Calculated properties

We ran PBEsol+SOC on Co2NiIr2Al5 in Cm and found that its magnetic moment per atom is 0.10 μ_B/atom.
We ran DFT-PBEsol on TbRh₂Ge₂ in I4/mmm and found that its magnetic moment per atom is 1.19 μ_B/atom. In experiments on it, the saturation moment per atom is 1.76 μB (in a saturating field, 1.5 K, extraction magnetometry).
When the (0 0 1) facet of MnGaGe in I4/mmm (t_film = 5.7 Å) is calculated with DFT-PBEsol, the magnetic moment per atom is 0.70 μ_B/atom.
We ran HISS on a thin film exposing the (112̄0) face of potassium hexafluoroiridate(V) (KIrF₆) (thickness ≈ 8 Å, indices referred to the ordered cell) and found that its magnetic moment per atom is 0.25 μ_B/atom.
When a thin film exposing the (100) face of CrCo₅ (~7 Å slab cut parallel to {110} of the cubic parent structure, with Rh occupying the outermost Co sites) is calculated with DFT-PBEsol (remark: doubtful), the magnetic moment per atom is 0.56 μ_B/atom.
When the (1 0 0) facet of Ru₂Co₃ in C2/m (t_film = 3.6 Å) is calculated with DFT-r2SCAN, the magnetic moment per atom is 2.01 μ_B/atom.
We ran PBEsol+SOC on MgFeO₂ in P4/mmm and found that its magnetic moment per atom is 1.00 μ_B/atom.
We ran PBEsol+SOC on RhCo₄ in I4/mmm and found that its magnetic moment per atom is 1.40 μ_B/atom.
We ran mTASK on UV₂O₆ in C2/m and found that its magnetic moment per atom is 0.44 μ_B/atom.
We ran HSEsol on the (1 0 0) facet of FePt₄Ni₃ in I4/mmm (t_film = 3.8 Å) and found that its magnetic moment per atom is 1.05 μ_B/atom.
We ran DFT-HSE06 on the (1 0 1) facet of Hf₂MnB₂ in P4/mbm (t_film = 5.8 Å) and found that its magnetic moment per atom is 0.53 μ_B/atom.
When the (1 1 0) facet of VPdAu in I4mm (t_film = 7.8 Å) is calculated with MVS (remark: doubtful), the magnetic moment per atom is 0.28 μ_B/atom.